HSE06, on the structure from r2SCAN, of the electrons alone, at long wavelengths predicts that schiavinatoite (NbBO4) has a birefringence in HSE06 of 0.005 and a refractive index in HSE06 of 2.246.
DFT (r2SCAN) gives LaHS (P63/mmc) a lattice thermal conductivity in its best direction at 300 K by the Boltzmann equation in r2SCAN of 13.04 W/(m K).
r2SCAN+rVV10 gives orthorhombic Sr2SnBi2 (Immm) a density of 6.90 g/cm³, an energy above competing phases of 38 meV/atom, a cohesive energy of 3.25 eV/atom and a states at Fermi level of 0.37 per eV per atom.
G0W0 from r2SCAN (with r2SCAN's spin-orbit coupling added) predicts that orthorhombic Mg2ZnS3 (Cmc2_1) has a theoretical least direct gap by G0W0 with spin-orbit coupling of 4.92 eV and a theoretical excess of the least direct gap over the band gap by G0W0 with spin-orbit coupling of 0.00 eV.
In experiments on ZrO2 (baddeleyite, P21/c), the density is 5.85 g/cm³. In experiments on ZrO2 (monoclinic, P21/c), the smallest direct gap is 5.3 eV (electron energy loss spectroscopy). hybrid DFT (HSE06) predicts that rutile-type zirconia has a theoretical least direct gap of 5.28 eV, a density of 5.35 g/cm³ and an energy above competing phases of 51 meV/atom.
Boltzmann equation in the hybrid HSE06, with Sr's mass set to 137.3 predicts that SrGd2O4 (Pnma) (temperature: 300, mass of: Sr, mass: 137.3) has a mean width of the phonons, as a share of their frequency, at 300 K by the Boltzmann equation in HSE06, with one element's mass changed of 4.13 %, a share of the lattice thermal conductivity that is tunnelling between modes at 300 K by the Boltzmann equation in HSE06, with one element's mass changed of 18.93 %, a share of the heat-carrying phonons' scattering that is by four-phonon collisions at 300 K by the Boltzmann equation in HSE06, with one element's mass changed of 15.9 % and a free path beyond which half of the heat is carried at 300 K by the Boltzmann equation in HSE06, with one element's mass changed of 10.6 nm.
DFT (r2SCAN) gives C15 CaAl2 (Fd-3m) a logarithmic mean energy of the phonons that couple in r2SCAN of 24.6 meV and a product of λ and the phonons' mean square energy in r2SCAN of 234 meV².
r2SCAN+rVV10 predicts that tetragonal Ag2MgSnS4 (P-42m) has a shear modulus of 14 GPa and a Young's modulus of 39 GPa.
r2SCAN+rVV10 predicts that orthorhombic Bi3SiS6 (Cmc2_1) has a density of 5.70 g/cm³, an energy above competing phases of 99 meV/atom, a cohesive energy of 3.52 eV/atom and a states at Fermi level of 0.47 per eV per atom.
DFT (r2SCAN) predicts that tetragonal CuTlAs (P4/nmm) has a spin polarisation of the current, negative for the minority spin of 0.00 %, a lowest plasma frequency of any direction of 2.66 eV, a highest plasma frequency of any direction of 5.52 eV, a resistivity times mean free path of 15.6 10⁻¹⁶ Ω m², a resistivity times mean free path, along the best axis of 11.9 10⁻¹⁶ Ω m² and a resistivity times mean free path, along the worst axis of 40.9 10⁻¹⁶ Ω m².
hybrid DFT (HSE06) gives cubic ordered Ga0.75Al0.25P (P-43m) a formation energy of -0.57 eV/atom.
DFT (r2SCAN) predicts that orthorhombic CaRh2O4 (Pnma) has an electronic permittivity by r2SCAN of 7.86.
hybrid DFT (HSE06) predicts that orthorhombic bismuth metasilicate (Cmc2_1) has a theoretical band gap of 4.04 eV.
Slack's formula on r2SCAN's elastic constants predicts that Na4GeO4 (P-1) has a lattice thermal conductivity at 300 K by Slack's formula of 2.98 W/(m K).
DFT (r2SCAN) gives tetragonal TaNi5Zn2 (I4/mmm) a bulk modulus of 200 GPa.
hybrid DFT (HSE06) predicts that rhombohedral Mg3Ga2S6 (R-3m) has a theoretical least direct gap of 2.37 eV.